{"compound": "TiSi3O8", "space_group": "Cmmm", "method": "PBEsol", "a [Å]": 6.026, "unit-cell parameter b [Å]": 6.122, "c lattice constant [Å]": 5.519, "ρ_calc [g cm⁻³]": 4.243, "mean nearest-neighbour (NN) spacing [Å]": 1.794}
{"compound": "FeRu", "space_group": "P4/nmm", "system": "+3% biaxial strain in the (001) plane", "method": "PBEsol", "a [Å]": 2.778, "c lattice constant [Å]": 12.84, "ρ_calc [g cm⁻³]": 10.52, "mean nearest-neighbour (NN) spacing [Å]": 2.498, "minimum first-shell distance around Fe [Å]": 2.406, "d_max from Fe to its first coordination shell [Å]": 2.972}
{"compound": "In2SSe2", "space_group": "P3m1", "system": "pressure: 6 GPa", "method": "PBE+D3(BJ)", "a [Å]": 3.817, "c lattice constant [Å]": 8.648, "ρ_calc [g cm⁻³]": 6.384, "mean nearest-neighbour (NN) spacing [Å]": 2.618, "minimum first-shell distance around In [Å]": 2.513, "d_max from In to its first coordination shell [Å]": 2.853}
{"compound": "Sn2GeTe3", "space_group": "P-3m1", "method": "PBE", "a [Å]": 4.434, "c lattice constant [Å]": 10.89, "ρ_calc [g cm⁻³]": 6.207, "mean nearest-neighbour (NN) spacing [Å]": 3.115, "minimum first-shell distance around Ge [Å]": 3.044, "d_max from Ge to its first coordination shell [Å]": 3.044}
{"compound": "ordered NiGe0.25Si0.75", "space_group": "P21", "system": "pressure: 2 GPa", "method": "PBEsol", "a [Å]": 5.187, "unit-cell parameter b [Å]": 5.571, "c lattice constant [Å]": 6.650, "ρ_calc [g cm⁻³]": 6.769, "mean nearest-neighbour (NN) spacing [Å]": 2.273, "minimum first-shell distance around Ge [Å]": 2.319}
{"compound": "Nb2CoCuSn2", "space_group": "P3m1", "system": "+1.5% uniaxial strain along [1-100]", "method": "PBEsol", "a [Å]": 4.391, "c lattice constant [Å]": 5.969, "ρ_calc [g cm⁻³]": 9.184, "mean nearest-neighbour (NN) spacing [Å]": 2.610, "minimum first-shell distance around Cu [Å]": 2.531, "d_max from Cu to its first coordination shell [Å]": 2.843}
{"compound": "GaAl2AsSb2", "space_group": "Imm2", "system": "pressure: 6 GPa", "method": "PBEsol", "a [Å]": 4.123, "unit-cell parameter b [Å]": 12.36, "c lattice constant [Å]": 5.818, "ρ_calc [g cm⁻³]": 4.952, "mean nearest-neighbour (NN) spacing [Å]": 2.460, "minimum first-shell distance around Sb [Å]": 2.569}
{"compound": "ThSi", "space_group": "P63/mmc", "system": "ε_[0001] = -1.5%, uniaxial", "method": "PBEsol", "a [Å]": 5.040, "c lattice constant [Å]": 5.856, "ρ_calc [g cm⁻³]": 6.705, "mean nearest-neighbour (NN) spacing [Å]": 2.910, "minimum first-shell distance around Th [Å]": 2.910, "d_max from Th to its first coordination shell [Å]": 2.928, "experimental value": "unstrained ThSi (orthorhombic, Pnma): density = 9.03 g/cm³ (theoretical density)"}
{"compound": "Re4S5Se3", "space_group": "Pm", "method": "PBE+D3(BJ)", "a [Å]": 5.750, "unit-cell parameter b [Å]": 3.052, "c lattice constant [Å]": 12.52, "ρ_calc [g cm⁻³]": 8.630, "mean nearest-neighbour (NN) spacing [Å]": 2.418, "angle between the a and c axes of the conventional cell [°]": 90.85}
{"compound": "Ba2Zr6BCl17", "space_group": "I4/m", "system": "at 1 GPa", "method": "PBEsol", "a [Å]": 11.27, "c lattice constant [Å]": 9.789, "ρ_calc [g cm⁻³]": 3.837, "mean nearest-neighbour (NN) spacing [Å]": 2.521, "minimum first-shell distance around B [Å]": 2.277, "d_max from B to its first coordination shell [Å]": 2.299, "experimental value": "Ba2Zr6BCl17 (I4/m) at ambient pressure: a = 11.473, c = 9.881 Å (diffraction)"}
{"compound": "ordered LiCl0.75Br0.25", "space_group": "Cmmm", "system": "ε_[100] = -1%, uniaxial", "method": "PBE", "a [Å]": 7.338, "unit-cell parameter b [Å]": 10.52, "c lattice constant [Å]": 3.711, "ρ_calc [g cm⁻³]": 2.482, "mean nearest-neighbour (NN) spacing [Å]": 2.592, "minimum first-shell distance around Cl [Å]": 2.562}
{"compound": "rutile VO2", "system": "pressure: 6 GPa", "method": "PBEsol", "a [Å]": 4.509, "c lattice constant [Å]": 2.792, "ρ_calc [g cm⁻³]": 4.851, "mean nearest-neighbour (NN) spacing [Å]": 1.899, "mean V-site bond distance (CN = 6) [Å]": 1.900, "experimental value": "VO2 (P42/mnm) at ambient pressure: a = 4.556, c = 2.86 Å (cell with a = b); VO2 (tetragonal, P42/mnm) at ambient pressure: density = 4.65 g/cm³ (theoretical density)"}
{"compound": "CrFeP2O8", "space_group": "P21/m", "method": "PBE+U", "a [Å]": 4.826, "unit-cell parameter b [Å]": 5.812, "c lattice constant [Å]": 9.934, "angle between the a and c axes of the conventional cell [°]": 91.20}
{"compound": "Cd3Mn3B4O12", "space_group": "R3", "method": "PBE+U", "a [Å]": 8.659, "c lattice constant [Å]": 12.96}
{"compound": "ordered HgSe0.25Te0.75", "space_group": "P-4m2", "method": "PBEsol", "a [Å]": 4.562, "c lattice constant [Å]": 12.75, "ρ_calc [g cm⁻³]": 7.907, "mean nearest-neighbour (NN) spacing [Å]": 2.769}
{"compound": "Hf2TiC3", "space_group": "P2/m", "system": "-2.4% (001) biaxial strain", "method": "PBEsol", "a [Å]": 5.395, "unit-cell parameter b [Å]": 3.119, "c lattice constant [Å]": 7.925, "ρ_calc [g cm⁻³]": 10.98, "mean nearest-neighbour (NN) spacing [Å]": 2.212, "minimum first-shell distance around C [Å]": 2.193}
{"compound": "ZrSi3O8", "space_group": "Fmm2", "method": "PBEsol", "a [Å]": 5.464, "unit-cell parameter b [Å]": 12.97, "c lattice constant [Å]": 13.97, "ρ_calc [g cm⁻³]": 2.036, "mean nearest-neighbour (NN) spacing [Å]": 1.645}
{"compound": "Fe3NiB4", "space_group": "Cm", "system": "ε_[100] = +1%, uniaxial", "method": "PBE", "a [Å]": 5.823, "unit-cell parameter b [Å]": 5.948, "c lattice constant [Å]": 3.963, "ρ_calc [g cm⁻³]": 7.003, "mean nearest-neighbour (NN) spacing [Å]": 1.963, "minimum first-shell distance around Ni [Å]": 2.111}
{"compound": "ordered In0.5Ga0.5P0.5Sb0.5", "space_group": "P3m1", "system": "+1.2% (0001) biaxial strain", "method": "PBE", "a [Å]": 4.341, "c lattice constant [Å]": 7.031, "ρ_calc [g cm⁻³]": 4.880, "mean nearest-neighbour (NN) spacing [Å]": 2.530, "minimum first-shell distance around Sb [Å]": 2.677, "d_max from Sb to its first coordination shell [Å]": 2.872}
{"compound": "Ga3TeSe2", "space_group": "Cm", "system": "-2.4% (001) biaxial strain", "method": "PBE+D3(BJ)", "a [Å]": 15.89, "unit-cell parameter b [Å]": 3.795, "c lattice constant [Å]": 12.10, "ρ_calc [g cm⁻³]": 5.410, "mean nearest-neighbour (NN) spacing [Å]": 2.477, "minimum first-shell distance around Ga [Å]": 2.421}
{"compound": "ScGe2TaO6", "space_group": "Fm-3m", "method": "r2SCAN", "a [Å]": 8.016, "ρ_calc [g cm⁻³]": 6.023, "mean nearest-neighbour (NN) spacing [Å]": 2.146, "minimum first-shell distance around O [Å]": 1.963, "d_max from O to its first coordination shell [Å]": 2.045}
{"compound": "TiSi2O6", "space_group": "C222", "system": "-1.5% (001) biaxial strain", "method": "PBEsol", "a [Å]": 5.078, "unit-cell parameter b [Å]": 9.292, "c lattice constant [Å]": 5.934, "ρ_calc [g cm⁻³]": 2.372, "mean nearest-neighbour (NN) spacing [Å]": 1.640, "minimum first-shell distance around Ti [Å]": 1.797}
{"compound": "ordered PbSe0.75Te0.25", "space_group": "C2/m", "method": "PBEsol", "a [Å]": 14.52, "unit-cell parameter b [Å]": 4.376, "c lattice constant [Å]": 7.570, "ρ_calc [g cm⁻³]": 8.368, "mean nearest-neighbour (NN) spacing [Å]": 3.075, "angle between the a and c axes of the conventional cell [°]": 99.95}
{"compound": "ZrTiFeCo3", "space_group": "P-3m1", "method": "PBE", "a [Å]": 4.865, "c lattice constant [Å]": 7.720}
{"compound": "VWN2", "space_group": "R-3m", "system": "pressure: 20 GPa", "method": "PBE", "remark": "doubtful", "a [Å]": 2.800, "c lattice constant [Å]": 16.00, "ρ_calc [g cm⁻³]": 12.05, "mean nearest-neighbour (NN) spacing [Å]": 2.071, "minimum first-shell distance around N [Å]": 2.046, "d_max from N to its first coordination shell [Å]": 2.147}
{"compound": "H2CdGeO4", "space_group": "Pm", "method": "PBEsol", "a [Å]": 4.575, "unit-cell parameter b [Å]": 3.040, "c lattice constant [Å]": 5.140, "ρ_calc [g cm⁻³]": 5.837, "mean nearest-neighbour (NN) spacing [Å]": 1.400, "angle between the a and c axes of the conventional cell [°]": 92.51}
{"compound": "NbWC", "space_group": "P3m1", "system": "ε_[11-20] = -1%, uniaxial", "method": "PBEsol", "a [Å]": 3.075, "c lattice constant [Å]": 4.769, "ρ_calc [g cm⁻³]": 12.35, "mean nearest-neighbour (NN) spacing [Å]": 2.127, "minimum first-shell distance around Nb [Å]": 2.161, "d_max from Nb to its first coordination shell [Å]": 2.170}
{"compound": "In4AlAs5", "space_group": "R3m", "method": "PBEsol", "a [Å]": 4.248, "c lattice constant [Å]": 52.04, "ρ_calc [g cm⁻³]": 5.272, "mean nearest-neighbour (NN) spacing [Å]": 2.578}
{"compound": "ordered Ge0.5Si0.5O2", "space_group": "Cmmm", "system": "+1% (001) biaxial strain", "method": "PBEsol", "a [Å]": 6.123, "unit-cell parameter b [Å]": 6.191, "c lattice constant [Å]": 2.770, "ρ_calc [g cm⁻³]": 5.211, "mean nearest-neighbour (NN) spacing [Å]": 1.816, "minimum first-shell distance around O [Å]": 1.797}
{"compound": "C15 YFe2", "space_group": "Fd-3m", "system": "-3% (111) biaxial strain", "method": "PBE", "a [Å]": 7.191, "ρ_calc [g cm⁻³]": 7.181, "mean nearest-neighbour (NN) spacing [Å]": 2.657, "minimum first-shell distance around Y [Å]": 2.934, "d_max from Y to its first coordination shell [Å]": 3.186, "out-of-plane strain ε_⊥ for the (111) orientation [%]": 2.492, "experimental value": "unstrained YFe2 (MgCu2 type (C15), Fd-3m): a = 7.363 Å"}
{"compound": "K4Sb3Br3", "space_group": "Cm", "method": "PBEsol", "a [Å]": 9.233, "unit-cell parameter b [Å]": 8.439, "c lattice constant [Å]": 10.10, "ρ_calc [g cm⁻³]": 3.513, "mean nearest-neighbour (NN) spacing [Å]": 3.062, "angle between the a and c axes of the conventional cell [°]": 113.8}
{"compound": "cubic Fe3O4", "method": "PBEsol", "a [Å]": 8.274, "ρ_calc [g cm⁻³]": 5.430, "mean nearest-neighbour (NN) spacing [Å]": 1.907, "experimental value": "a = 8.37 Å (inverse spinel, X-ray diffraction), density = 5.175 g/cm³ (magnetite)"}